First-principles data

| Compound | Space group | Case | Functional | Remark | Computed E$_{gap}$ [eV] | observed |
|---|---|---|---|---|---|---|
| CsDyTe$_{3}$Zn | Cmcm | - | r2SCAN+rVV10, corrected for spin-orbit coupling | 4f levels left out | 1.5 | band gap 2.12 eV (orthorhombic, approximate) |
| rock-salt holmium(III) nitride | - | - | PBE | 4f levels left out | 0.1 | HoN (Fm-3m): smallest direct gap 1.48 eV (film, optical spectroscopy) |
| Li2MoO3(TeO3) | P21/c | on the r2SCAN structure | G0W0 from r2SCAN | - | 5.2 | - |
| rock-salt iron monoxide | - | - | r2SCAN+D4 | - | 0.3 | - |
| stibnite diantimony trisulfide | Pnma | lattice parameters and atomic positions from r2SCAN+rVV10 | QSGW | - | 2.1 | band gap 1.7 eV (orthorhombic stibnite, single crystal, optical absorption) |
| akimotoite (magnesium metasilicate) | R-3 | - | HSEsol | - | 8.3 | MgSiO3 (enstatite, Pbca): band gap 8.8 eV (300 K, normal-incidence specular reflectance) |
| CsSnI$_{3}$ (caesium tin iodide) | Pnma | - | PBE+D3 | it relaxed far from the starting structure | 0.7 | - |
| GaCl$_{3}$ (gallium chloride) | C2/m | - | HSE06+D3 | - | 5.7 | - |
| Ba$_{2}$InSe$_{5}$Sm | Cmc2$_{1}$ | lattice parameters and atomic positions from r2SCAN+rVV10 | r2SCAN0 | 4f levels left out | 2.9 | - |
| Ba3Tb2P4S16 | Pbcn | on the r2SCAN structure | G0W0 from r2SCAN | 4f levels left out | 4.1 | - |
| rock-salt rubidium bromide | - | - | r2SCAN+D3 | - | 5.0 | band gap 7.4 eV (rocksalt) |
| rhombohedral dibismuth triselenide | R-3m | - | LDA | - | 0.0 | band gap 0.28 eV (tetradymite type) |
| CuFeSe$_{2}$ (copper iron diselenide) | P-42m | - | HSE06+D3 | D3 may have made this false | 1.5 | - |
| Mn$_{7}$O$_{12}$Si | I4$_{1}$/acd | - | vdW-DF3-opt2 | - | 0.1 | - |
| NiSbY | F-43m | - | r2SCAN | - | 0.4 | - |
| 2H-zinc monosulfide | - | - | optB88-vdW | - | 2.0 | band gap 3.91 eV (2H, 2 K, gap at Gamma) |